When CaMoO4 (I41/a) is measured, the volume is 12.99 Å³/atom (298 K, diffraction).
Task: estimate the rMS-RPBEl result for tetragonal calcium molybdenum oxide (CaMoO4) [I4_1/amd, no. 141].
Answer: volume per atom 15.8 Å^3/atom

Q: What does r2SCAN+rVV10 give for WTiMo2Te8 [Pmm2] (remark: doubtful: the cell's symmetry or starting geometry may have kept it from a lower structure)?
A: The DOS near EF (about ±0.4 eV) is 0.442 states/eV per atom.

Q: What does HSE06 give for AlB4P5 [R3m] (remark: doubtful)?
A: The calculated minimum direct band gap is 2.040 eV.

Q: What does RS-DDH give for monoclinic AlBN2 [Pm, no. 6] (+2% [100] uniaxial strain)?
A: The calculated bandgap energy is 3.38 eV.

Q: What does BEEF-vdW give for Zr2Mo [P-3m1]?
A: The volume per atom is 20.1 Å^3/atom.

Q: What does PBEsol give for hexagonal SrPt2Cd3 [P6/mmm, no. 191]?
A: The c33 is 188.8 GPa, the c44 is 42.38 GPa, the polarization-averaged intraband plasma energy is 6.139 eV, the ab-plane unscreened plasma frequency is 5.133 eV, the ωp ∥ c is 7.771 eV and the directionally averaged resistivity–mean free path product is 12.02 10⁻¹⁶ Ω m².

Q: What does SevenNet-l3i5 (machine-learned potential) give for white tin (elemental tin) (+1% [100] uniaxial strain)?
A: The frequency of the lowest Γ-point optical mode (negative values denote imaginary frequencies) is 42.99 cm-1.

Measurements on AgInSe2 (I-42d) find a volume of 27.27 Å³/atom (diffraction).
Q: What does HSE06 give for CuAu-ordered silver indium diselenide?
A: The volume per atom is 28.2 Å^3/atom.

Task: estimate the PET-OMat-S+D3(BJ) (machine-learned potential) result for In4NSbPAs [Cm] (+0.75% uniaxial strain along [010]) (remark: without LO-TO splitting).
Answer: highest Γ-point phonon frequency 479 cm-1

Measurements on unstrained SnO2 (rutile, P42/mnm) find a band gap of 3.6 eV (single crystal).
Q: What does SCAN give for rutile stannic oxide ((110) biaxial strain, ε = +1.2%)?
A: The calculated bandgap energy is 1.43 eV.

Q: What does rev-vdW-DF2 give for tetragonal hafnium titanate (HfTiO4) [I4_1md, no. 109] (+1.2% [001] uniaxial strain)?
A: The volume per atom is 11.6 Å^3/atom.

Q: What does r2SCAN-L give for monoclinic magnesium pyrovanadate (Mg2V2O7) [C2/m, no. 12] (remark: doubtful)?
A: The electron effective mass is 2.35 m_0.

Q: What does PBEsol give for tetragonal Ba4AsTe2I [I4/mmm, no. 139] (with the lattice vectors of Ba4SbTe2I)?
A: The calculated minimum direct band gap is 0.804 eV.

Task: estimate the r2SCAN result for tetragonal Sc2Rh4Cu2B [I4/mmm, no. 139].
Answer: DOS near EF (about ±0.2 eV) 0.252 states/eV per atom

In the lab, unstrained RuO2 (P42/mnm) shows a band gap of 0 eV (a metal, no gap).
Q: What does HSE12s give for rutile ruthenium oxide (ε = +1.5% along [100], all other strain components zero)?
A: The calculated bandgap energy is 0.00 eV.

Q: What does r2SCAN50 give for rhombohedral BeCd4SeTe4 [R3m, no. 160]?
A: The calculated minimum direct band gap is 3.758 eV.